First-principles data

mBEEF gives LaSc2NO2 in P-3m1 an atomic volume of 13 Å^3/atom.

HSE12 gives Cd4Cu in I4/mmm an atomic volume of 20 Å^3/atom.

r2SCAN+SOC gives HfMoSi2C4 in P3m1 an atomic volume of 12 Å^3/atom.

PET-MAD-S 1.6 (machine-learned potential) predicts that CdMg3SeTe3 in P3m1 has an atomic volume of 32 Å^3/atom.

PET-MAD-S 1.6 (machine-learned potential) predicts that Li4RaSb2 in R-3m (+1% (0001) biaxial strain) has an atomic volume of 26 Å^3/atom.

HSE06 predicts that ScInPbI6 in P312 has an atomic volume of 45 Å^3/atom.

SOGGA predicts that Al3BN4 in P-43m has an atomic volume of 9 Å^3/atom.

PBEsol gives Zn3HgSSe2Te in Pmm2 an atomic volume of 24 Å^3/atom.

PBEsol gives SrMg2Y in Fm-3m an atomic volume of 30 Å^3/atom.

HSE06 gives KCdSbCl6 in P312 (-2% biaxial strain in the (0001) plane) an atomic volume of 31 Å^3/atom.

SCAN gives LaCuP in P63/mmc an atomic volume of 20 Å^3/atom.

Measurements on unstrained RhSn2 (I4/mcm) find a volume of 19.37 Å³/atom (diffraction). r2SCAN+rVV10 predicts that RhSn2 in Fm-3m (-1% (001) biaxial strain) has an atomic volume of 21 Å^3/atom.